Computed values

## SrCO3 (P21/m)
GGA-PBEsol results
vt (polycrystal): 2.723 km s⁻¹
elastic Debye temperature θD: 383.4 K
measured: SrCO3 (Pnma): transverse speed of sound 2.8 km/s (isotropic average from Brillouin elastic constants)